| formula | space group | method | cell volume per atom [A^3/atom] | experimental value |
|---|---|---|---|---|
| cesium hydride | P6₃/mmc, No. 194 | r2SCAN | 39.2 | CsH (Fm-3m): volume 32.40 Å³/atom (diffraction) |
| Zr3Ni3Zn3H2 | P-62m | r2SCAN | 13.0 | - |
| Ba2RhCuAs2 | Pmmn | r2SCAN | 25.2 | - |
| LaSe₃ | Pm3̄m, No. 221 | PBE | 23.7 | - |
| Lu₂Mo₂Ni₁₅ | R3̄m, No. 166 | r2SCAN | 12.5 | - |
| K₃NiOTe | P2₁/m, No. 11 | r2SCAN | 30.1 | - |
| Nb₄Si₃W | I4/mcm, No. 140 | r2SCAN | 15.6 | - |
| ScTiSe2 | P-3m1 | r2SCAN | 19.8 | - |
| BaI₃In | R3c, No. 161 | r2SCAN+rVV10 | 49.4 | - |
| Br₆MnNaW | P312, No. 149 | r2SCAN+U | 27.2 | - |
| FePtSn₂ | P3̄m1, No. 164 | PBE | 19.8 | - |
| AlF₆K₂Rb | Fm3̄m, No. 225 | r2SCAN | 16.9 | - |